DFT results

With SevenNet-0 (machine-learned potential), we obtain for Sn2GeSiO8 (C2) a mean atomic volume of 17.7 Å3/atom.
Calculations on the RuMnO4(010) surface (Cmmm, #65) (slab thickness = 6.4 Å) with PBE (remark: doubtful) yield a total magnetic moment per atom of 0.20 μB/atom.
With MACE-MPA-0 (machine-learned potential), we obtain for Sc3RuC4 (Immm, #71) a mean atomic volume of 11.5 Å3/atom. In experiments on it, the volume is 11.51 Å³/atom (293 K, diffraction).
Calculations on a neutral C vacancy in Nb2CAs MAX phase (P63/mmc) (32-atom cell) with r2SCAN yield an average nearest-neighbor outward relaxation at the defect site of 0.021 Å and a maximum host-atom displacement of 0.037 Å.
With PBE0@PBE, we obtain for a sheet of beta-GaS (P63/mmc) (2 layers) a theoretical direct band gap of 3.840 eV. As measured, bulk GaS (hexagonal, P63/mmc) has a smallest direct gap of 3.05 eV.
Calculations on a nanosheet of ordered In0.75Ga0.25Se (Cm, #8) (number of layers: 2) with PBE+D3(BJ) yield an energy of cleavage of 0.31 J/m^2.
Calculations on Ti4Co3IrSb4 (P-43m, #215) with r2SCAN yield an E_f of -0.73 eV atom⁻¹.
With PBE, we obtain for Mo3Ge2Si4 (C2/m, #12) an E_f of -0.36 eV atom⁻¹.
With PBE, we obtain for a neutral v_O center in Ba2CuO2Te (P4/mmm, #123) (24-atom host supercell, chemical potentials taken from the elemental phases) a defect formation energy of 2.53 eV.
Calculations on the (11-20) surface of CaCd2P2 (P-3m1) (6.5 Å film) with PBE yield an ionization potential (IP) of 4.50 eV.
With rev-vdW-DF2, we obtain for fluorite-type platinum dialuminide (Fm-3m, #225) a density of electronic states g(E) within roughly 0.4 eV on either side of the Fermi level of 0.384 states/eV per atom.
With PBE, we obtain for a neutral P_In center (next to 4 P) in ordered InP0.5Sb0.5 (P-4m2, #115) (supercell size: 32 atoms) a theoretical energy gap between occupied and unoccupied states of 0.000 eV.